Computed values

formula	symmetry	system	theory	remark	result	measured
cubic BAs	F-43m, no. 216	-1.5% biaxial strain in the (001) plane	SCAN	-	hole mass (harmonic mean over directions) 0.227 m_e; energy relative to the unstrained cell 6.580 meV/atom; mean in-plane stress, positive in tension -5.252 GPa	-
tetragonal Ru2CaAs2	I4/mmm, no. 139	-	PBEsol	without LO-TO splitting	highest zone-center phonon frequency 284 cm-1	-
rhombohedral Y2B	R-3m, no. 166	on the lattice of Y2C	LDA	-	density of states within about 0.2 eV of the Fermi level 1.632 states/eV per atom; mean Fermi velocity 2.089 10⁵ m/s; Drude plasma energy (mean over directions) 3.365 eV; Drude plasma energy (in the basal plane) 3.623 eV; Drude plasma energy (along c) 2.777 eV; resistivity times mean free path, ρλ (mean over directions) 10.61 10⁻¹⁶ Ω m²	-
ζ′-SnAu5	-	-	r2SCAN+D3(BJ)-ATM+SOC	-	volume 18.0 Å³/atom	volume = 17.88 Å³/atom (diffraction)
trigonal MoTiTa	P3m1, no. 156	on the lattice of TaWMo	PBE	doubtful	mean Fermi velocity 3.183 10⁵ m/s	-
K2ZnF4	I4/mmm	-	LDA	doubtful: it includes the strain energy of another functional's geometry	formation energy -2.80 eV/atom	-
hexagonal Al2AgTi	P-6m2, no. 187	-	PET-OMat-S (machine-learned potential)	-	volume 16.6 Å³/atom	-
hexagonal AlGaLi	P63/mmc, no. 194	-	PET-OMAD-S (machine-learned potential)	without LO-TO splitting	highest zone-center phonon frequency 364 cm-1	-
trigonal InCuAu2	P3m1, no. 156	-	PET-OMAD-S (machine-learned potential)	-	lowest optical phonon at the zone centre (negative if imaginary) 51.23 cm⁻¹	-
rock-salt RbBr	Fm-3m, no. 225	-	PBEsol	-	bulk modulus 14 GPa	bulk modulus = 13.13 GPa (rock salt, single crystal, 295 K, isothermal, from single-crystal constants, ultrasonic pulse)
trigonal Al3Pt2	P-3m1, no. 164	+1% uniaxial strain along [0001]	r2SCAN	-	resistivity times mean free path, ρλ (along c) 28.32 10⁻¹⁶ Ω m²; energy relative to the unstrained cell 1.291 meV/atom; uniaxial stress, positive in tension 2.554 GPa	-
hcp Re	P63/mmc	+3% biaxial strain in the (10-10) plane, other dimensions held	PET-MAD-S 1.6 (machine-learned potential)	-	lowest optical phonon at the zone centre (negative if imaginary) 91.29 cm⁻¹	-